Simulation summary

When Al4AsIn2P5 (P3m1) is calculated with SevenNet-0 (machine-learned potential), the atomic volume is 23.0 A^3/atom.
We ran WC on B2Co2Mo (I4/mmm) and found that its atomic volume is 9.2 A^3/atom.
When LiCa4B3N6 (Im-3m) is calculated with PBEsol, the atomic volume is 12.5 A^3/atom. Measurements on it find a volume of 12.86 Å³/atom (diffraction).
When AuBaGeSi2 (I4mm) is calculated with r²SCAN+D3(BJ), the atomic volume is 21.1 A^3/atom.
When Co2Zn2Ge (P-3m1) is calculated with r2SCAN, the atomic volume is 13.3 A^3/atom.
We ran SG4 on SnGe3S2Se2 (R3m) (-1% biaxial strain in the (0001) plane) and found that its atomic volume is 21.0 A^3/atom.
We ran MS0 on La2Ni3Ge (P-6m2) (+0.5% biaxial strain in the (0001) plane) and found that its atomic volume is 19.7 A^3/atom.
When Mg5S2Te4Zn (Cm) is calculated with PBEsol, the atomic volume is 28.4 A^3/atom.